CsLi2F3 in I4/mmm
functional: evGW@r2SCAN
calculated smallest direct gap: 12.47 eV

Ga6AsSb5 in Pmm2
functional: HSE06
calculated smallest direct gap: 0.702 eV

WAlO4 in C2/m, +1.5% shear strain between [100] and [010]
functional: r2SCAN+SOC
calculated smallest direct gap: 1.429 eV

AgGaSe2 in P-4m2, +2.4% uniaxial strain along [110], other dimensions held
functional: GW (G0W0@r2SCAN)
calculated smallest direct gap: 0.725 eV
experiment: unstrained AgGaSe2 (I-42d): band gap 1.8 eV (powder, optical band gap)